First-principles data

| Formula | Space group | Case | Theory | Remark | Result | expt. |
|---|---|---|---|---|---|---|
| Ru-Al compound Ru2Al3 | I4/mmm | Hg-on-Al substitution (next to 6 Al and 8 Ru), 1/15 substitution | SCAN | doubtful: it includes the strain energy of another functional's geometry | substitution energy 3.4 eV | - |
| γ-zinc chloride | - | two-dimensional crystal, layer count 1 | HSE06@PBE | - | calculated direct gap E_g,dir 5.819 eV | - |
| zinc-blende InP | F-43m | (110) surface, 12.6 Å film | PET-MAD-S 1.6+D3(BJ) (machine-learned potential) | - | surface energy γ 0.9 J/m^2 | surface energy = 0.86 J/m² ((110) face, fracture surface energy) |
| chalcopyrite copper gallium sulfide(110) slab | I-42d | 3.8 Å thick film | revPBE | - | E_vac − E_CBM 3.5 eV | - |
| BiSbTe3 | R3m | neutral Te vacancy (next to 3 Sb), supercell of 35 atoms | PBE+D3(BJ) | - | calculated widest band gap in the vicinity of the Fermi level 0.244 eV; calculated gap between the highest occupied and lowest unoccupied levels 0.244 eV | - |
| Si3C | P-4m2 | P substituting for Si (next to 2 C), 1 in 24 | DFT-PBE | - | substitution energy 0.6 eV | - |
| zirconium indium carbide Zr2InC | P6_3/mmc | ε_biaxial = -3%, strain plane (0001) in the ordered-cell basis | DFT-PBEsol | - | cell length a 3.225 Å; c 15.19 Å | unstrained Zr2InC (MAX phase, P63/mmc): a = 3.34, c = 14.91 Å |
| GeSi2N4 | Imma | neutral Si vacancy (6-fold site), 28-atom cell, μ_i = μ_i(pure element) | DFT-PBE | doubtful: it includes the strain energy of another functional's geometry | formation energy E_f 8.6 eV | - |
| Li3CrO4 | Pmn21 | F substituting for O (site 2 of 3), 6.25% F | DFT-PBEsol | doubtful: the moment doesn't fit the electron count, so bands are partly filled on this k-mesh | net spin magnetization integrated over the cell 4.053 Bohr magnetons; maximum atom-resolved spin moment 1.721 Bohr magnetons | - |
| titanium zirconium sulfide Ti3ZrS8 | P2/m | - | PBE+D3(BJ) | - | mean bond length at the Ti site for 6-fold coordination 2.427 Å | - |
| Zr3Si5C8 | P-4 | Sb-on-Si substitution (site 4 of 4), 1/10 substitution | DFT (LDA) | doubtful | mean dopant–neighbour distance over the 4 closest atoms 2.133 Å | - |
| rutile tin dioxide(001) slab | - | 4.8 Å thick film | revTPSS | - | E_vac − E_CBM 5.5 eV | SnO2 (P42/mnm): electron affinity = 4.45 eV |
| hafnium tungsten bismuth antimonide Hf3W3BiSb | R3 | - | PET-OMAD-S (machine-learned potential) | - | energy of mixing ΔE_mix (reference states: Hf3W3Sb2 and Hf3W3Bi2, both in space group R32) 2.707 meV/atom | - |
| Pt-Sn compound PtSn4 | Ccce | (001) surface, 6.4 Å thick film | PET-OMat-S (machine-learned potential) | - | surface energy γ 0.5 J/m^2 | - |
| InAl2P2As | Imm2 | (100) surface, 4.0 Å film | DFT-PBEsol | - | E_vac − E_CBM 3.8 eV | - |
| tantalum niobium carbide TaNbC2 | P4/mmm | (110) surface, 8.9 Å thick film | PET-OMat-S (machine-learned potential) | - | surface energy γ 1.1 J/m^2 | - |
| In2GeSiO7 | Cm | Sb substituting for Ge, 1 in 4 | DFT (LDA) | - | calculated widest band gap in the vicinity of the Fermi level 1.940 eV; calculated gap between the highest occupied and lowest unoccupied levels 0.000 eV | - |
| potassium cadmium arsenide K4CdAs2 | R-3m | Ba-on-K substitution (10-fold site), 1/16 substitution | DFT (r2SCAN) | - | calculated widest band gap in the vicinity of the Fermi level 0.952 eV; calculated gap between the highest occupied and lowest unoccupied levels 0.000 eV | - |
| W | Im-3m | Mn substituting for W, 1 in 32 | DFT-PBEsol | - | DOS within ~0.4 eV of E_F 0.516 states/eV per atom; near-E_F spin polarization 10.12 %; net spin magnetization integrated over the cell 1.978 Bohr magnetons; maximum atom-resolved spin moment 1.896 Bohr magnetons | - |
| strontium copper oxide SrCu2O2 | Fddd | Ba-on-Sr substitution, 1/6 substitution | DFT-PBE | - | cell length a 7.923 Å; unit cell dimension b 7.913 Å; c 9.890 Å; mean dopant–neighbour distance over the 6 closest atoms 2.813 Å; per-atom volume change ΔV/V_0 1.942 % | - |
| Al5P3Sb2 | C2 | - | MACE-MPA-0 (machine-learned potential) | - | Voigt–Reuss–Hill shear modulus 37.20 GPa; VRH Young's modulus 96.15 GPa; highest Gamma-point phonon wavenumber of the calculated cell 391.0 cm-1 | - |
| Sb3GaSe2Te4 | - | two-dimensional crystal | DFT-PBE | doubtful | E_vac − E_VBM 4.8 eV | - |
| emplectite (CuBiS2) | - | (010) surface, 9.7 Å thick film | DFT-PBEsol | - | surface energy γ 0.4 J/m^2 | - |
| chromium vanadium sulfide CrVS4 | P-6m2 | neutral S vacancy (next to 3 V), 24-atom cell, μ_i = μ_i(pure element) | DFT (LDA) | - | formation energy E_f 2.3 eV | - |
| MgZnSiGeO6 | R3 | - | DFT (r2SCAN) | doubtful: it includes the strain energy of another functional's geometry | energy of mixing ΔE_mix (reference states: MgZnSi2O6 and MgZnGe2O6, both in space group R3) 7.303 meV/atom | - |
| Ag-Zn-Cd-Sn compound Ag3Zn3CdSn | Pmm2 | Ga-on-Sn substitution, 1/4 substitution | DFT-PBEsol | - | cell length a 3.066 Å; unit cell dimension b 8.552 Å; c 5.367 Å; mean dopant–neighbour distance over the 14 closest atoms 3.093 Å; per-atom volume change ΔV/V_0 -1.338 % | - |
| rhombohedral bismuth ferrite | R3c | Pb-on-Bi substitution, 1/6 substitution | AM05 | doubtful: it includes the strain energy of another functional's geometry | substitution energy 0.4 eV | - |
| TiGe2O6 | C2 | - | DFT-PBEsol | - | cell length a 9.520 Å; unit cell dimension b 4.969 Å; c 5.781 Å; mass density 3.512 g/cm3; mean distance to the closest neighbouring atom 1.769 Å; conventional unit-cell parameter β 91.33 degrees | - |
| CoNiB | Ima2 | - | DFT-PBE | - | DOS within ~0.2 eV of E_F 1.068 states/eV per atom; near-E_F spin polarization -39.26 %; maximum atom-resolved spin moment 0.468 Bohr magnetons | - |
| rhombohedral Al4C3 | R-3m | N substituting for C (5-fold site), 1 in 12 | DFT-PBEsol | doubtful | net spin magnetization integrated over the cell 0.000 Bohr magnetons; maximum atom-resolved spin moment 0.000 Bohr magnetons | - |
| tetragonal LiErO2(001) slab | - | 5.2 Å thick film | SevenNet-l3i5+D3(BJ) (machine-learned potential) | - | surface energy γ 1.0 J/m^2 | - |
| Cs2TeI6 | Fm-3m | Hf substituting for Te, 1 in 4 | SCAN | - | calculated widest band gap in the vicinity of the Fermi level 1.502 eV; calculated gap between the highest occupied and lowest unoccupied levels 1.502 eV | undoped Cs2TeI6 (Fm-3m): optical gap = 1.59 eV (UV-vis reflectance) |